C$_{2}$H$_{4}$N$_{4}$ (P2$_{1}$/c) by rVV10 => cell volume per atom 10.3 Å³/atom; vs experimental value: volume = 10.72 Å³/atom (200 K, diffraction)